When trigonal Ag3Bi2SbS6 [P-3m1] is calculated with r2SCAN, the lattice constant a is 3.999 Å, the lattice constant c is 18.94 Å, the density is 6.685 g/cm³ and the mean distance to the nearest neighbour is 2.785 Å.

We ran PBEsol on tetragonal Ca2CuFeO4 [P4/mmm] ((001) plane strained biaxially by +2.4%) and found that its lattice constant a is 3.912 Å, its lattice constant c is 6.295 Å, its density is 4.543 g/cm³, its mean distance to the nearest neighbour is 2.084 Å, its shortest distance from Ca to its first shell of neighbours is 2.470 Å and its longest distance from Ca to its first shell of neighbours is 2.553 Å.

When hexagonal TmNi2Al3 [P6/mmm] is calculated with PBE, the lattice constant a is 8.955 Å and the lattice constant c is 4.055 Å. In experiments on it, a = 9, c = 4.037 Å (HoNi2.6Ga2.4 type).

We ran rev-vdW-DF2 on orthorhombic MoO3 (molybdic oxide) [Cmcm] ((010) plane strained biaxially by -1.6%) and found that its lattice constant a is 3.707 Å, its lattice constant b is 14.80 Å, its lattice constant c is 3.687 Å, its density is 4.726 g/cm³, its mean distance to the nearest neighbour is 1.792 Å and its shortest distance from Mo to its first shell of neighbours is 1.679 Å. Experiment gives unstrained MoO3 (orthorhombic, Pnma) a density of 4.692 g/cm³.

When HfZrO4 [I-4m2] is calculated with PBE, the lattice constant a is 4.018 Å, the lattice constant c is 10.68 Å, the density is 6.428 g/cm³ and the mean distance to the nearest neighbour is 2.075 Å.

We ran PBEsol on orthorhombic TaNb5As2P4 [Imm2] and found that its lattice constant a is 3.354 Å, its lattice constant b is 3.358 Å, its lattice constant c is 34.23 Å, its density is 7.920 g/cm³, its mean distance to the nearest neighbour is 2.531 Å and its shortest distance from Nb to its first shell of neighbours is 2.511 Å.

We ran PBE on alpha-sodium disulfide ((0001) plane strained biaxially by -1%) and found that its lattice constant a is 7.594 Å, its lattice constant c is 5.404 Å, its density is 2.032 g/cm³, its mean distance to the nearest neighbour is 2.513 Å, its shortest distance from Na to its first shell of neighbours is 2.840 Å and its longest distance from Na to its first shell of neighbours is 2.936 Å. In the lab, unstrained NaS (α, Na2O2 type, P-62m) shows a = 7.629, c = 5.394 Å (X-ray diffraction) and a density of 2.01 g/cm³.

When Li16Nb2N8O [R-3] (+1.5% biaxial strain in the (11-20) plane) is calculated with PBE, the lattice constant a is 6.031 Å, the lattice constant c is 25.84 Å, the density is 2.632 g/cm³, the mean distance to the nearest neighbour is 2.017 Å, the shortest distance from O to its first shell of neighbours is 1.985 Å and the longest distance from O to its first shell of neighbours is 2.073 Å. When unstrained Li16Nb2N8O (R-3) is measured, a = 5.984 Å (single crystal, single-crystal diffraction).

We ran PBE on orthorhombic DyFe6Sn6 [Cmcm] and found that its lattice constant a is 8.974 Å, its lattice constant b is 18.72 Å and its lattice constant c is 5.420 Å.

When rhombohedral AlNi [R-3m] ((0001) plane strained biaxially by +4.5%) is calculated with PBEsol, the lattice constant a is 2.823 Å, the lattice constant c is 11.30 Å, the density is 5.471 g/cm³, the mean distance to the nearest neighbour is 2.491 Å, the shortest distance from Al to its first shell of neighbours is 2.491 Å and the longest distance from Al to its first shell of neighbours is 2.823 Å. Experimentally, unstrained AlNi (B2, Pm-3m) has a density of 5.9 g/cm³.

When ErFe6In6 [Immm] is calculated with PBE, the lattice constant a is 5.311 Å, the lattice constant b is 9.183 Å and the lattice constant c is 9.272 Å.

When orthorhombic Au4PbSiP4 [Amm2] is calculated with PBEsol, the lattice constant a is 10.91 Å, the lattice constant b is 3.183 Å, the lattice constant c is 11.41 Å, the density is 9.614 g/cm³ and the mean distance to the nearest neighbour is 2.336 Å.

We ran PBEsol on LuSc5Ta2O14 [C2] (+3.6% biaxial strain in the (001) plane) and found that its lattice constant a is 10.37 Å, its lattice constant b is 7.396 Å, its lattice constant c is 6.987 Å, its density is 6.110 g/cm³, its mean distance to the nearest neighbour is 2.029 Å and its shortest distance from O to its first shell of neighbours is 1.913 Å.

We ran LDA on MgZnO2 [P4/mmm] and found that its lattice constant a is 2.970 Å, its lattice constant c is 4.190 Å, its density is 5.469 g/cm³, its mean distance to the nearest neighbour is 2.095 Å, its shortest distance from Mg to its first shell of neighbours is 2.095 Å and its longest distance from Mg to its first shell of neighbours is 2.100 Å.

When monoclinic Ti4S7Te [Pm] is calculated with PBE+D3(BJ), the lattice constant a is 5.810 Å, the lattice constant b is 3.293 Å, the lattice constant c is 12.14 Å, the density is 3.884 g/cm³, the mean distance to the nearest neighbour is 2.424 Å and the β of the conventional cell is 90.36 °.

We ran PBE on FeNi2ZnAl2 [Pm] (-1% uniaxial strain along [001]) and found that its lattice constant a is 6.340 Å, its lattice constant b is 2.966 Å, its lattice constant c is 8.014 Å, its density is 6.766 g/cm³, its mean distance to the nearest neighbour is 2.470 Å and its shortest distance from Al to its first shell of neighbours is 2.447 Å.

When AlB2N3 [R32] is calculated with r²SCAN+D3(BJ), the lattice constant a is 4.675 Å, the lattice constant c is 20.08 Å, the density is 2.376 g/cm³ and the mean distance to the nearest neighbour is 1.523 Å.

When Pb6ZnTe7 [R-3m] is calculated with PBEsol, the lattice constant a is 4.473 Å, the lattice constant c is 76.97 Å, the density is 8.224 g/cm³ and the mean distance to the nearest neighbour is 3.147 Å.

When tetragonal FeCo2Pt3Ni2 [P4mm] is calculated with PBEsol, the lattice constant a is 2.662 Å, the lattice constant c is 14.09 Å, the density is 14.58 g/cm³ and the mean distance to the nearest neighbour is 2.549 Å.

We ran PBEsol on rhombohedral ScInN2 [R-3m] ((10-10) plane strained biaxially by +3%) and found that its lattice constant a is 3.236 Å, its lattice constant c is 16.04 Å, its density is 6.293 g/cm³, its mean distance to the nearest neighbour is 2.241 Å, its shortest distance from N to its first shell of neighbours is 2.226 Å and its longest distance from N to its first shell of neighbours is 2.391 Å.

We ran PBEsol on orthorhombic WMo4 [Fmmm] and found that its lattice constant a is 3.139 Å, its lattice constant b is 4.439 Å, its lattice constant c is 22.17 Å, its density is 12.21 g/cm³, its mean distance to the nearest neighbour is 2.712 Å and its shortest distance from W to its first shell of neighbours is 2.718 Å.

When HgMnSSe [Cm] is calculated with PBEsol, the lattice constant a is 6.991 Å, the lattice constant b is 4.131 Å, the lattice constant c is 6.749 Å, the density is 6.247 g/cm³, the mean distance to the nearest neighbour is 2.419 Å and the β of the conventional cell is 91.00 °.

We ran r2SCAN on trigonal TiTaNb2N4 [P3m1] ((0001) plane strained biaxially by -1.5%) and found that its lattice constant a is 2.913 Å, its lattice constant c is 11.02 Å, its density is 9.651 g/cm³, its mean distance to the nearest neighbour is 2.164 Å, its shortest distance from N to its first shell of neighbours is 2.134 Å and its longest distance from N to its first shell of neighbours is 2.203 Å.

We ran PBEsol on trigonal Li2ClBr [P3m1] ((0001) plane strained biaxially by +2%) and found that its lattice constant a is 4.089 Å, its lattice constant c is 6.253 Å, its density is 2.371 g/cm³, its mean distance to the nearest neighbour is 2.401 Å, its shortest distance from Cl to its first shell of neighbours is 2.345 Å and its longest distance from Cl to its first shell of neighbours is 2.425 Å.